First-principles data

Formula	Symmetry	System	Functional	Result	measured
Na2RhTiO6	R3	-	r2SCAN	maximum local magnetic moment 1.16 μB; magnetisation μ_0M 0.00 T; energy advantage of parallel spin alignment over the best alternative arrangement -19 meV per magnetic atom	-
Ni3Pt3Ge2Si	P-62m, No. 189	NSP calculation	r2SCAN	mass per unit volume 13.03 g/cm³; E_coh 5.28 eV per atom; N(E_F) 0.26 per eV per atom	-
La2MnVO6	P21/c, No. 14	-	r²SCAN+U	band-edge d-orbital character (lesser of donor at the valence edge and acceptor at the conduction edge) 32 %	-
Na2CeAs2	P-3m1, No. 164	-	r²SCAN+rVV10	total magnetic moment per atom 0.00 μ_B/atom	-
LuBiSe3	P21/m, No. 11	-	vdW-DF3-opt2	mass per unit volume 7.39 g/cm³; energy above the lowest-energy combination of other phases 34 meV per atom	-
LiCuF4	I4/mcm	-	r2SCAN	mass per unit volume 3.88 g/cm³; energy above the lowest-energy combination of other phases 91 meV per atom; E_coh 3.60 eV per atom	-
silver(I,III) oxide	R-3, No. 148	-	r2SCAN	mass per unit volume 7.88 g/cm³; energy above the lowest-energy combination of other phases 34 meV per atom; E_coh 2.98 eV per atom; N(E_F) 0.57 per eV per atom	AgO (P21/c): density = 7.5 g/cm³ (298 K)
Cs2PtO2	Immm, No. 71	-	r2SCAN	cell volume per atom 20.6 Å³ per atom	-
orthorhombic calcium chloride	Pnnm, No. 58	-	r²SCAN+rVV10	ΔE_f -2.80 eV per atom	formation enthalpy = -794 kJ/mol (orthorhombic)
rock-salt holmium bismuthide	-	-	r²SCAN+rVV10	cell volume per atom 30.5 Å³ per atom	volume = 30.20 Å³/atom (diffraction)
cadmium hydroxide	Cmc21, No. 36	-	HSE06	calculated min. direct gap 3.24 eV	-
reidite (zirconium silicate)	-	-	r2SCAN	ΔE_f -3.35 eV per atom	ZrSiO4 (tetragonal, I41/amd): formation enthalpy = -486.4 kcal/mol (298 K)
tellurium trioxide	Cmcm, No. 63	-	HSE06	calculated band gap 2.79 eV	TeO3 (VF3-type rhombohedral (phase I, beta-TeO3), R-3c): band gap = 3.25 eV (powder)
K4ScCr2F12	Fdd2	-	r²SCANh	total magnetic moment per atom 0.00 μ_B/atom	-
CsTl3F4	Cm, No. 8	-	r2SCAN	ΔE_f -2.11 eV per atom	-
Cs3TlTeS	P21/m, No. 11	-	optB86b-vdW	mass per unit volume 5.20 g/cm³	-